In4As2PSb [I-4], +2% biaxial strain in the (001) plane
functional: GFN1-xTB (tight binding)
volume: 29.3 Å³ per atom

Bi4Sb2S3 [P-3m1]
functional: DSH+SOC
remark: doubtful: the gap is so narrow that the bands may be crossed or inverted
computed lowest direct bandgap: 0.233 eV

Si4CGe3 [P-4m2]
functional: GFN1-xTB (tight binding)
volume: 19.4 Å³ per atom

B2 AlRh
functional: CHGNet 0.3.0 (machine-learned potential)
remark: without LO-TO splitting
maximum zone-center phonon frequency (no LO-TO splitting): 149 cm⁻¹

SnCaS3 [Pnma]
functional: MN15-L
computed lowest direct bandgap: 1.511 eV
lab value: SnCaS3 (orthorhombic, Pnma): band gap = 1.72 eV (film)

SnWO4 [Pnna]
functional: HSE06 hybrid DFT
volume: 13.9 Å³ per atom
lab value: volume = 13.65 Å³/atom (diffraction)

KNaZn2Sb2 [P-3m1]
functional: DFT (PBEsol)
remark: doubtful
mean electronic dielectric constant ε∞: 14.63
mean phonon thermal conductivity κph at a temperature of 300 K: 1.740 W m⁻¹ K⁻¹
lattice thermal conductivity κ⊥ (normal to c) at 300 K: 2.431 W m⁻¹ K⁻¹
κph ∥ c at 300 K: 0.358 W m⁻¹ K⁻¹
mean phonon thermal conductivity κph at 300 K, excluding phonon-isotope scattering: 1.755 W m⁻¹ K⁻¹
orientationally averaged refractive index in the long-wavelength limit: 3.825

Cs2SiCl5Br [I4mm]
functional: r2SCAN meta-GGA
theoretical density: 3.278 g/cm^3
⟨dNN⟩: 2.573 Å
a: 7.381 Å
lattice parameter c: 10.25 Å
mean distance between the silicon site and the 6 closest atoms: 2.265 Å

ZrTiIr6 [P4/mmm]
functional: DFT-LDA
near-Fermi-level density of states (DOS, window half-width ≈ 0.2 eV): 0.737 states/eV per atom

V4C2AsP3 [Pm]
functional: rVV10
volume: 12.5 Å³ per atom

NaBiW2O8 [I-4]
functional: MACE-MPA-0 (machine-learned potential)
volume: 13.9 Å³ per atom

CuZn3 [P6_3/mmc]
functional: DFT (PBEsol)
phonon-induced electrical resistivity parallel to the basal plane at 300 K: 3.804 μΩ cm
phonon resistivity ρph parallel to c at T = 300 K: 3.575 μΩ cm
λ: 0.270
mean free path le of conduction electrons at 300 K: 23.05 nm

PdBaTe [F-43m]
functional: rVV10
volume: 31.4 Å³ per atom

alpha-Hf
functional: rMS-RPBEl
near-Fermi-level density of states (DOS, window half-width ≈ 0.2 eV): 0.762 states/eV per atom
mean carrier speed at the Fermi energy: 4.166 10⁵ m/s
free-carrier plasma energy averaged over all directions: 4.285 eV
Drude plasma frequency for light polarized in the basal plane: 4.212 eV
intraband plasma energy for polarisation parallel to the c axis: 4.429 eV
mean ρ0 × λ over crystal directions: 13.63 10⁻¹⁶ Ω m²

TaTlRb2Se4 [I-42m]
functional: TM
harmonic mean of the directional hole effective masses: 0.992 m0

NbHfN2 [P6_3/mmc]
functional: LDA+SOC
remark: doubtful
near-Fermi-level density of states (DOS, window half-width ≈ 0.2 eV): 0.474 states/eV per atom

BN [F-43m], +3.6% uniaxial strain along [001], other dimensions held
functional: HISS
lowest q = 0 optical phonon frequency ν_opt (minus sign if imaginary): 1048 cm⁻¹

Al5Ga2As4Sb3 [R3m]
functional: DFT-LDA
formation energy: -0.31 eV per atom

V2CPb [P63/mmc]
functional: r2SCAN meta-GGA
theoretical density: 9.321 g/cm^3
⟨dNN⟩: 2.284 Å
a: 3.187 Å
lattice parameter c: 13.00 Å
mean distance between the lead site and the 12 closest atoms: 3.083 Å

Ti2GeO6 [P-31m]
functional: DFT (PBEsol)
average electron effective mass: 0.77 m0

AgPtY2 [Amm2]
functional: r2SCAN meta-GGA
formation energy: -0.85 eV per atom

Pt2TiS2Se4 [P3m1], -1.5% biaxial strain in the (0001) plane
functional: r²SCAN+D3(BJ)-ATM
remark: doubtful: the gap is so narrow that the bands may be crossed or inverted
computed lowest direct bandgap: 0.373 eV

CuLaAg [P4/nmm]
functional: DFT (PBEsol)
compression modulus: 58 GPa

MgAl2O4 spinel [Fd-3m], +1.2% uniaxial strain along [111]
functional: rigid-ion Morse (force field)
E_strain: 1.284 meV atom⁻¹
tension-positive uniaxial stress: 3.672 GPa